First-principles data

When Ti3TaSe8 [P-3m1, trigonal] is calculated with GFN1-xTB (tight binding) (remark: doubtful: it relaxed to a cell whose proportions differ from the given one's by over 8%), the mean atomic volume is 19 Å³ per atom. When SnRuS4 [Cmmm, orthorhombic] is calculated with GGA-PBE, the mean atomic volume is 21 Å³ per atom. We ran MACE-MPA-0 (machine-learned potential) on CoSb2O6 [P42/mnm] and found that its mean atomic volume is 12 Å³ per atom. When it is measured, the volume is 11.14 Å³/atom (diffraction). When hafnium(III) nitride [P63/mmc, hexagonal] (+1.6% uniaxial strain along [0001]) is calculated with WC, the mean atomic volume is 12 Å³ per atom. Measurements on unstrained HfN (Fm-3m) find a volume of 11.53 Å³/atom (diffraction). When ZrAl6SrO12 [C2, monoclinic] (-1% biaxial strain in the (100) plane) is calculated with GGA-PBE, the mean atomic volume is 12 Å³ per atom. When V2TiTaO8 [Cm, monoclinic] is calculated with MACE-MPA-0 (machine-learned potential), the mean atomic volume is 13 Å³ per atom. We ran PET-OMAD-S (machine-learned potential) on lithium osmate [R-3c, rhombohedral] (-1.5% biaxial strain in the (0001) plane) and found that its mean atomic volume is 10 Å³ per atom. When In2GaAlO6 [R3] (+0.5% biaxial strain in the (11-20) plane) is calculated with MACE-MPA-0 (machine-learned potential), the mean atomic volume is 11 Å³ per atom. We ran WC on half-Heusler FeTaSb [F-43m, cubic] (-1% biaxial strain in the (001) plane) and found that its mean atomic volume is 17 Å³ per atom. We ran rev-vdW-DF2 on hexagonal zirconium ruthenium phosphide and found that its mean atomic volume is 15 Å³ per atom. We ran revPBE on NiLa2O4 [I4/mmm, tetragonal] (at 2 GPa) and found that its mean atomic volume is 15 Å³ per atom. Experimentally, NiLa2O4 (I4/mmm) at ambient pressure has a volume of 13.52 Å³/atom (diffraction). When CsCl-type caesium auride [Pm-3m, cubic] is calculated with PET-OMAD-S (machine-learned potential), the mean atomic volume is 36 Å³ per atom. When it is measured, the volume is 38.60 Å³/atom (293 K, diffraction). When SiGe [I-4m2] is calculated with GGA-PBE, the mean atomic volume is 17 Å³ per atom. When Mg4Ni6O13 [Fmm2] is calculated with PBE+U, the mean atomic volume is 13 Å³ per atom. When anatase TiO2 [I41/amd] is calculated with DFT-LDA, the mean atomic volume is 11 Å³ per atom. When TiO2 (I41/amd) is measured, the volume is 11.35 Å³/atom (298 K, diffraction). We ran PW91 on SnSiO4 [Cmmm, orthorhombic] (-1% biaxial strain in the (001) plane) and found that its mean atomic volume is 10 Å³ per atom. When Al3Ga3N4Sb2 [P3m1, trigonal] (at 4 GPa) is calculated with rev-vdW-DF2, the mean atomic volume is 15 Å³ per atom. When CuSbBr4 [P2/m, monoclinic] (at 1 GPa) is calculated with GGA-PBE, the mean atomic volume is 29 Å³ per atom. We ran DFT-LDA on ReNbS2Se2 [P-6m2, hexagonal] and found that its mean atomic volume is 19 Å³ per atom. We ran GGA-PBEsol on Ge3Sn [P21/m, monoclinic] (+0.8% biaxial strain in the (001) plane) and found that its mean atomic volume is 26 Å³ per atom. When LiCo2O4 [P2/m] is calculated with GGA-PBE, the mean atomic volume is 10 Å³ per atom. We ran LAK on AlScN2 [P4/mmm, tetragonal] and found that its mean atomic volume is 10 Å³ per atom. When beta-elemental tin [I41/amd, tetragonal] is calculated with GFN1-xTB (tight binding), the mean atomic volume is 22 Å³ per atom. When it is measured, the volume is 27.06 Å³/atom (298 K, diffraction). We ran r²SCAN on ZnCdMgO3 [P21, monoclinic] (+3% biaxial strain in the (001) plane) and found that its mean atomic volume is 13 Å³ per atom. We ran PET-OMAD-S+D3(BJ) (machine-learned potential) on GeSi2O6 [C222] and found that its mean atomic volume is 15 Å³ per atom. When CoPt2Cu [R-3m] is calculated with EAM (force field), the mean atomic volume is 13 Å³ per atom. We ran GGA-PBEsol on RuTiCN [P63mc] (at 2 GPa) and found that its mean atomic volume is 10 Å³ per atom. When NiPdCoFe [Pmmm, orthorhombic] is calculated with GGA-PBEsol, the mean atomic volume is 12 Å³ per atom. When PbCdO2 [P4mm, tetragonal] is calculated with rVV10, the mean atomic volume is 19 Å³ per atom. When SnPbSSe [Pmm2, orthorhombic] is calculated with GGA-PBE, the mean atomic volume is 28 Å³ per atom. When AlGa3P4 [Pmm2, orthorhombic] is calculated with GFN1-xTB (tight binding), the mean atomic volume is 22 Å³ per atom. We ran GGA-PBEsol on CuInCl4 [Cmmm] (at 6 GPa) and found that its mean atomic volume is 20 Å³ per atom.